First-principles data

PBEsol run on AgNbS3 (silver niobium sulfide) (R-3), R3-ordered, unlike-pair fraction 38% finished: volumetric mass density = 5.040 g/cc, average distance from each atom to its closest neighbor = 2.386 Å, a-axis lattice constant = 6.179 Å, c lattice constant = 35.50 Å
MACE-MPA-0 (machine-learned potential) run on ScLuAl2O6 (scandium lutetium aluminum oxide) (P-3m1) (remark: without LO-TO splitting) finished: top zone-centre optical mode = 775 cm-1
PBEsol run on ordered Si1.5Ge0.5C (P3m1) finished: heat of formation = 0.04 eV/atom
PBEsol run on ordered Sc0.5In0.5N (P3m1), under biaxial strain of -1.5% in the (0001) plane finished: lowest zone-center optical phonon frequency (negative if imaginary) = 114.1 cm-1, mean electronic dielectric constant ε∞ = 6.842
PBE run on ordered GaP0.25As0.5Sb0.25 (Cm) (remark: without LO-TO splitting) finished: top zone-centre optical mode = 331 cm-1
PBE run on BAlN2 (P-4m2) finished: elastic stiffness coefficient c33 = 502.0 GPa, elastic stiffness coefficient c44 = 210.1 GPa
PBEsol run on Au2PbPSb (Amm2) finished: heat of formation = 0.06 eV/atom
PBEsol run on ordered SnSe0.5Te0.5 (P4/mmm), under biaxial strain of +2.25% in the (100) plane, other dimensions fixed finished: calculated energy band gap = 0.00 eV
LDA run on Ga2S2Te (I41md), under biaxial strain of +1.2% in the (001) plane (remark: doubtful) finished: orientationally averaged effective hole mass (harmonic average) = 0.495 m_0
PBE run on Sr2MgReO6 (Fm-3m), at 5 GPa finished: volume per atom = 12.2 Å^3/atom [experiment: Sr2MgReO6 (I4/mmm) at ambient pressure: volume = 12.30 Å³/atom (diffraction)]
PBE run on PdNiGeSi (P4mm) finished: average DOS within approximately ±0.2 eV of the Fermi level = 0.313 states/eV per atom, mean Fermi velocity ⟨vF⟩ = 6.360 10⁵ m/s
MACE-MPA-0 (machine-learned potential) run on BaAl2RuO6 (P21/m) finished: volume per atom = 15.2 Å^3/atom
PBEsol run on Ni6BSi2 (P-62m), +1.6% axial strain along [0001] at fixed cross-section finished: average distance from each atom to its closest neighbor = 2.222 Å, minimum first-shell distance around Ni = 2.060 Å, distance from Ni to its farthest first-shell neighbor = 2.849 Å
SevenNet-l3i5 (machine-learned potential) run on intermetallic PdCdIn8 (C222) finished: lowest zone-center optical phonon frequency (negative if imaginary) = 23.30 cm-1
PBEsol run on Mg3MnO4 (magnesium manganese oxide) (Pm-3m), under biaxial strain of -1% in the (001) plane finished: volumetric mass density = 4.163 g/cc, average distance from each atom to its closest neighbor = 2.110 Å, minimum first-shell distance around Mg = 2.110 Å, distance from Mg to its farthest first-shell neighbor = 2.149 Å, out-of-plane strain normal to (001) = 0.835 %
PET-OMAD-S (machine-learned potential) run on TaNb2P3 (tantalum niobium phosphide) (Cc) finished: volume per atom = 15.5 Å^3/atom